First-principles data

PBEsol predicts that Al$_3$AsSb$_2$ (Imm2) has a compression modulus of 59 GPa.
AM05 predicts that the lanthanum iridium germanide LaIr$_3$Ge$_2$ (P6/mmm) (under uniaxial strain of +1.5% in the [1$\bar{1}$00] direction) has a cell volume per atom of 17.5 Å^3/atom.
PET-OMat-S (machine-learned potential) gives the platinum nickel silicide PtNi$_3$Si$_8$ (Cmmm) a formation energy from the elements of -0.35 eV atom⁻¹.
PBEsol+D3(BJ) predicts that CdZn$_2$S$_2$Se (P3m1) (in the MgZn$_2$S$_2$Se lattice) has a harmonic mean of the directional hole effective masses of 0.289 m₀.
PBE predicts that the scandium aluminum gallium nitride ScAlGa$_2$N$_4$ (R3m) (biaxial ε$_∥$ = +1.6%, (0001) plane) has a cell volume per atom of 10.2 Å^3/atom.
rVV10 gives cubic perovskite PbHfO$_3$ a cell volume per atom of 14.4 Å^3/atom. Experiment gives PbHfO3 (Pbam) a volume of 14.10 Å³/atom (100 K, diffraction).
r2SCAN gives W$_2$Mo intermetallic (Fmmm) (under uniaxial strain of -0.75% in the [010] direction) a DOS near E$_F$ (about ±0.2 eV) of 0.436 states/eV per atom, a mean carrier speed at the Fermi energy of 8.162 10⁵ m/s, an energy relative to the unstrained structure of 1.206 meV/atom and a uniaxial stress (tension positive) of -3.141 GPa.
PBE predicts that the titanium ruthenium oxide TiRuO$_4$ (P$\bar{4}$2$_1$m) (under uniaxial strain of -1% in the [001] direction) has a calculated energy band gap of 0.00 eV.
PBE predicts that MgMn2Cu13Sn11 (C2) has a cell parameter a of 12.75 Å, a length of lattice vector b of 7.374 Å, a unit-cell parameter c of 10.36 Å and an angle between the a and c axes of the conventional cell of 90.10 °.
PBE gives the barium scandium titanium oxide BaSc$_2$TiO$_6$ (R32) (at a pressure of 2.5 GPa) a cell volume per atom of 13.2 Å^3/atom.
PBE predicts that MgCo6Ge6 (P6/mmm) (+1% biaxial strain in the (10-10) plane) has a cell volume per atom of 13.4 Å^3/atom. When unstrained MgCo6Ge6 (P6/mmm) is measured, the volume is 13.27 Å³/atom (diffraction).
HSE03 predicts that LuOF (R$\bar{3}$m) has a calculated energy band gap of 6.69 eV.
PET-OMat-S (machine-learned potential) gives the hafnium titanium nitride HfTi$_2$N$_3$ (I4/mmm) a formation energy from the elements of -1.78 eV atom⁻¹.
PBE predicts that the copper zinc tin sulfide Cu$_2$ZnSnS$_4$ (I$\bar{4}$) ([100]–[001] shear strain: +1.12%) (remark: doubtful: the gap is so narrow that the bands may be crossed or inverted) has a calculated minimum direct band gap of 0.077 eV.
r2SCAN gives the tantalum niobium oxide Ta$_3$NbO$_{10}$ (Pmm2) a formation energy from the elements of -3.03 eV atom⁻¹.
vdW-DF-cx gives ScBN$_2$ (P$\bar{6}$m2) a calculated energy band gap of 0.00 eV.
HSE06 predicts that the lead titanium ruthenium oxide Pb$_2$TiRuO$_6$ (I4/m) has a maximum site-projected spin moment of 1.149 μ_B.
r2SCAN gives wurtzite InP a cell volume per atom of 25.7 Å^3/atom. When InP (F-43m) is measured, the volume is 25.03 Å³/atom (diffraction).
PET-OMAD-S (machine-learned potential) gives the scandium yttrium nitride ScYN$_2$ (C2/m) a lowest zone-centre optic mode frequency (negative when imaginary) of 151.6 1/cm.
RPBE predicts that hexagonal Na3Sb (P63/mmc) has a cell volume per atom of 31.2 Å^3/atom. As measured, it has a volume of 29.48 Å³/atom (diffraction).
PBE predicts that LiWRu$_2$ intermetallic (Fm$\bar{3}$m) has a DOS near E$_F$ (about ±0.2 eV) of 0.734 states/eV per atom, a mean carrier speed at the Fermi energy of 3.876 10⁵ m/s, a shear modulus (VRH average) of 88.50 GPa, a Young's modulus (Voigt–Reuss–Hill average) of 234.8 GPa, a c$_{11}$ of 342.3 GPa and a c$_{12}$ of 166.6 GPa.
r2SCAN gives AgCuPdSn (Pm) (+2.4% biaxial strain in the (100) plane, other dimensions held) a mean nearest-neighbor separation of 2.787 Å, a smallest first-neighbour distance of copper of 2.769 Å and a largest Cu–ligand distance in the first coordination shell of 3.110 Å.
bond-order (force field) gives the cadmium zinc telluride CdZnTe$_2$ (P3m1) (under uniaxial strain of -1.5% in the [11$\bar{2}$0] direction) a lowest zone-centre optic mode frequency (negative when imaginary) of 61.46 1/cm.
PBE+U gives the yttrium titanium chromium oxide Y$_2$TiCrO$_7$ (Cmc2$_1$) a maximum site-projected spin moment of 2.130 μ_B.
revTPSS predicts that rocksalt ZrN (Fm$\bar{3}$m) has a cell volume per atom of 12.0 Å^3/atom. Measurements on ZrN (Fm-3m) find a volume of 11.99 Å³/atom (diffraction).
PBE+D3(BJ) gives LiSb2GaSe5 (P3m1) a density ρ of 5.792 g/cm³, a mean nearest-neighbor separation of 2.694 Å, a cell parameter a of 3.911 Å, a unit-cell parameter c of 15.47 Å and a ⟨d⟩ from the Li site to its 6 NNs of 2.735 Å.
LDA gives ZrVSe$_2$Te$_2$ (Pm) ([010]–[001] shear strain: +2.25%) a net magnetization of 0.21 μ_B/atom.
rSCAN gives NiCuAl$_2$ intermetallic (P$\bar{6}$m2) (remark: doubtful) a mean carrier speed at the Fermi energy of 5.987 10⁵ m/s.
optB88-vdW predicts that the magnesium cadmium zinc oxide Mg$_2$CdZn$_3$O$_6$ (P3m1) has a calculated energy band gap of 1.31 eV.
TPSS gives the chromium molybdenum nitride CrMoN$_2$ (P3m1) (under uniaxial strain of -3% in the [1$\bar{1}$00] direction) a calculated energy band gap of 0.00 eV.
PBE+D3 gives the strontium copper oxide Sr$_2$Cu$_3$O$_5$ (Immm) (biaxial ε$_∥$ = -3%, (100) plane) a DOS near E$_F$ (about ±0.2 eV) of 0.326 states/eV per atom.
PBEsol gives the magnesium titanium oxide MgTiO$_3$ (I4/mcm) (in the MgHfO$_3$ lattice) a calculated energy band gap of 2.01 eV. When unstrained MgTiO3 (geikielite, R-3) is measured, the band gap is 3.7 eV.